Calculated properties

We ran PBEsol on monoclinic Tl2ZnZrS4 (No. 12) and found that its computed band gap is 0.93 eV.
When rhombohedral SnC (tin carbide) (No. 160) is calculated with HSE06, the computed band gap is 1.49 eV.
We ran PBE0@PBE on α-cristobalite silica and found that its computed band gap is 8.17 eV. As measured, SiO2 (amorphous, fused silica) has a band gap of 9.0 eV (298 K).
We ran r2SCAN on orthorhombic WMoGe2Si2 (No. 38) (ε_biax = +1% in the (001) plane) and found that its computed band gap is 0.00 eV.
We ran PBE0@PBE on monoclinic NaSH (sodium hydrosulfide) (No. 11) and found that its computed band gap is 5.18 eV.
We ran LDA on trigonal InGa3Al2P6 (No. 156) (at the lattice parameters of InGa3Al2As6) and found that its computed band gap is 0.63 eV.
We ran LDA on spinel zinc thioaluminate and found that its computed band gap is 2.32 eV. Measurements on it find a band gap of 3.42 eV (spinel).
We ran r2SCAN on monoclinic YScAl4N6 (No. 8) and found that its computed band gap is 1.82 eV.
When trigonal GaAlN2 (No. 156) (P3m1 configuration, 50% heteroatomic pairs) is calculated with PBE0@PBE, the computed band gap is 4.66 eV.
We ran PBE on orthorhombic GeSe2 (germanium diselenide) (No. 43) ((001) in-plane biaxial strain of +2.25%, no out-of-plane cell relaxation) and found that its computed band gap is 1.40 eV. Measurements on unstrained GeSe2 (amorphous) find an optical gap of 2.18 eV (298 K, Tauc gap).
We ran rVV10+U on CuBiCl4 (Cmmm) and found that its computed band gap is 1.90 eV.
When monoclinic GeSi9 (No. 8) (+1% axial strain in the [010] direction) is calculated with HSE06@PBE, the computed band gap is 1.01 eV.
We ran LDA on gamma′-trinickel aluminide (No. 221) and found that its computed band gap is 0.00 eV. Experiment gives it a band gap of 0 eV (Cu3Au type, a metal, no gap).
We ran PBE on orthorhombic Si3GeSn2 (No. 44) (remark: doubtful: the gap is so narrow that the bands may be crossed or inverted) and found that its computed band gap is 0.14 eV.
When Pb2HfZrO6 (P4/mmm) is calculated with r2SCAN, the computed band gap is 2.89 eV.
We ran PBE0@PBE on rhombohedral CdHgZr2S6 (No. 155) ((0001) in-plane biaxial strain of +1.6%, no out-of-plane cell relaxation) and found that its computed band gap is 2.61 eV.
We ran HSE06@PBE on M-type lutetium tantalate (ε_biax = -1.5% in the (010) plane) and found that its computed band gap is 5.94 eV.
We ran LAK on NaCaBO3 (C2/c) and found that its computed band gap is 3.93 eV.
When tetragonal HfGeO4 (hafnium germanate) (No. 115) is calculated with GW (G0W0 from PBE), the computed band gap is 2.43 eV.
We ran r²SCAN+D3(BJ)-ATM on beta-InSe (P63/mmc) (-3% biaxial strain in the (0001) plane) and found that its computed band gap is 1.45 eV. Experiment gives unstrained InSe (P63/mmc) a band gap of 1.34 eV (single crystal, 17 K, optical absorption edge).
We ran GW (G0W0 from LDA) on t-hafnium oxide and found that its computed band gap is 6.47 eV. In experiments on HfO2 (monoclinic, P21/c), the band gap is 5.8 eV.
When luzonite-type InGa3As4 (ε_biax = -2.4% in the (001) plane) is calculated with HSE06+D3(BJ)-ATM, the computed band gap is 1.05 eV. In the lab, In0.25Ga0.75As (alloy, F-43m) shows a band gap of 1.18 eV (film, strained on GaAs, optical measurement).
When monoclinic TaNbW2 (No. 12) (C2/m configuration, 44% heteroatomic pairs) is calculated with PBE, the computed band gap is 0.00 eV.
When hexagonal InGaAl2N4 (No. 187) (at 8 GPa) is calculated with PBE+D3(BJ)-ATM, the computed band gap is 1.54 eV.